Computed values

[DFT (PBE)] AlB4N5 (R3m), +1% biaxial strain in the (10-10) plane (remark: doubtful): electron band mass = 0.52 m_e
[DFT (PBEsol)] La2Sb (I4/mmm, No. 139): atomic volume = 31 A^3/atom [measured: volume 32.32 Å³/atom (diffraction)]
[DFT (PBEsol)] K2CuGaCl6 (Fm-3m, No. 225): ΔH_f = -1.4 eV atom⁻¹
[DFT (PBE)] In2Ga2AlN5 (C2221, No. 20), -0.5% [010] uniaxial strain: electron band mass = 0.10 m_e
[CHGNet 0.3.0+D3(BJ) (machine-learned potential)] HfSe2 (Pa-3): atomic volume = 23 A^3/atom
[DFT (LDA)] beta-germanium monotelluride: atomic volume = 25 A^3/atom [measured: volume 26.81 Å³/atom (diffraction)]
[SevenNet-l3i5 (machine-learned potential)] WRh3 (P63/mmc, No. 194), +2% equibiaxial strain in (0001), other strain components zero: E(ε) − E(0) = 20.64 meV/atom, direction-averaged in-plane stress σ_ip (positive for tension) = 10.81 GPa
[DFT (r2SCAN)] MgAl2ZrO6 (R32, No. 155): calculated minimum direct band gap = 4.301 eV